{"formula": "AgCuBr2", "sg": "R3m, No. 160", "case": "-2% [0001] uniaxial strain", "xc": "GLLB-SC", "calculated band gap [eV]": 2.06}
{"formula": "aluminum antimonide", "sg": "Immm, No. 71", "xc": "DFT-PBEsol", "calculated band gap [eV]": 0.00, "lab value": "AlSb (sphalerite, F-43m): band gap 1.6 eV (298 K)"}
{"formula": "GaY2Sc3N6", "sg": "R3, No. 146", "case": "fixed Sc3In2GaN6 cell", "xc": "DFT-PBEsol", "calculated band gap [eV]": 2.87}
{"formula": "Cr2SbTe", "sg": "P-6m2, No. 187", "case": "(0001) in-plane biaxial strain of -1.2%", "xc": "AM05", "calculated band gap [eV]": 0.00}
{"formula": "Au2Ag2TeSe", "sg": "Amm2, No. 38", "xc": "DFT (LDA)", "calculated band gap [eV]": 0.00}
{"formula": "demicheleite-(Br) (bismuth sulfobromide)", "case": "+2.4% [010] uniaxial strain", "xc": "r2SCAN+D3(BJ)", "calculated band gap [eV]": 2.19, "lab value": "unstrained BiSBr (Pnma): optical gap 1.96 eV (optical absorption)"}
{"formula": "K2CO3", "sg": "P63/mmc", "case": "+1.5% uniaxial strain along [0001]", "xc": "HSE06@PBE", "calculated band gap [eV]": 5.02}
{"formula": "HfGeTe4", "sg": "Cmc21", "case": "-0.75% biaxial strain in the (010) plane", "xc": "HSE06@PBE", "calculated band gap [eV]": 0.55, "lab value": "unstrained HfGeTe4 (Cmc21): optical gap 0.6 eV (assuming an indirect gap, at room temperature, from a Tauc plot of absorption)"}
{"formula": "MoWSe2Te2", "sg": "P3m1, No. 156", "case": "+4.5% [11-20]/[0001] shear strain", "xc": "GW (G0W0 from PBE)", "calculated band gap [eV]": 0.92}
{"formula": "CaTiO3", "sg": "P4mm", "case": "on the lattice of PbTiO3", "xc": "SCAN", "calculated band gap [eV]": 2.60, "lab value": "unstrained CaTiO3 (perovskite, Pnma): band gap 3.56 eV"}
{"formula": "VTiGe2Si2", "sg": "F222, No. 22", "case": "-1.6% [100] uniaxial strain", "xc": "DFT (LDA)", "calculated band gap [eV]": 0.00}
{"formula": "InGaAlP3", "sg": "P3m1", "case": "+1.5% biaxial strain in the (11-20) plane", "xc": "PBE+D3(BJ)", "calculated band gap [eV]": 1.06}
{"formula": "Cs2FCl", "sg": "R-3m, No. 166", "xc": "vdW-DF-cx", "calculated band gap [eV]": 5.36}
{"formula": "YScAl2O6", "sg": "P-3m1", "xc": "DFT-PBEsol", "calculated band gap [eV]": 3.87}
{"formula": "Al2ZnP2I2", "sg": "C2, No. 5", "case": "(001) in-plane biaxial strain of -1%", "xc": "HSE06@PBE", "calculated band gap [eV]": 1.83}
{"formula": "H2SnWO6", "sg": "R-3, No. 148", "xc": "DFT-PBEsol", "calculated band gap [eV]": 2.20}
{"formula": "AlZr2N MAX phase", "case": "+2.4% (0001) biaxial strain, out-of-plane dimension fixed", "xc": "DFT-PBEsol", "calculated band gap [eV]": 0.00}
{"formula": "orthorhombic lanthanum tantalate", "xc": "DFT (LDA)", "calculated band gap [eV]": 3.25}
{"formula": "cadmium iodide", "case": "2D slab, ε_biax = +1.5% in plane", "xc": "DFT-PBE", "calculated band gap [eV]": 2.58}
{"formula": "GaBP2", "sg": "R3m", "case": "+1% biaxial strain in the (0001) plane", "xc": "PBE+D4", "calculated band gap [eV]": 0.52}
{"formula": "YAgS2", "sg": "R-3m, No. 166", "xc": "DFT-r2SCAN", "calculated band gap [eV]": 2.27}
{"formula": "Si5GeN8", "sg": "Cc", "case": "+2.25% shear strain between [001] and [010]", "xc": "DFT-PBEsol", "calculated band gap [eV]": 4.08}
{"formula": "Zn10CdCa", "sg": "P6/mmm, No. 191", "case": "+3.6% [11-20] uniaxial strain", "xc": "DFT-r2SCAN", "calculated band gap [eV]": 0.00}
{"formula": "Al3GaO6", "sg": "R-3, No. 148", "case": "+1% [11-20] uniaxial strain", "xc": "DFT-PBE", "calculated band gap [eV]": 4.48, "lab value": "Al3GaO6 (alloy, R-3c): band gap 7.88 eV (film, XPS energy-loss onset)"}
{"formula": "HgCd2S3", "sg": "Imm2, No. 44", "case": "(001) in-plane biaxial strain of -0.75%", "xc": "HSE06@PBE", "calculated band gap [eV]": 1.45}
{"formula": "As4S3Se3", "case": "sheet, on the lattice of Sb4S3Se3", "xc": "DFT-PBE", "calculated band gap [eV]": 0.49}
{"formula": "cubic perovskite YAlO3", "sg": "Pm-3m", "xc": "rSCAN", "calculated band gap [eV]": 3.44}
{"formula": "diindium pentatelluride", "sg": "I4/m, No. 87", "case": "+0.75% [001] uniaxial strain", "xc": "PBEsol0", "remark": "doubtful: the k-points may have missed a band edge, or a crossing of bands", "calculated band gap [eV]": 1.87}
{"formula": "ZrHf2Sr3O9", "sg": "P4/mmm, No. 123", "xc": "HSE06@PBE", "calculated band gap [eV]": 5.38}
{"formula": "L12 ScPd3", "sg": "Pm-3m", "xc": "optB88-vdW", "calculated band gap [eV]": 0.00}
{"formula": "CsPbCl2Br", "sg": "P4/mmm", "case": "+2.4% biaxial strain in the (100) plane", "xc": "PBE0", "calculated band gap [eV]": 3.51, "lab value": "unstrained CsPbCl2Br (alloy, Pnma): band gap 2.88 eV"}
{"formula": "Fe3GaC", "sg": "Pm-3m", "case": "no spin", "xc": "DFT (LDA)", "calculated band gap [eV]": 0.00}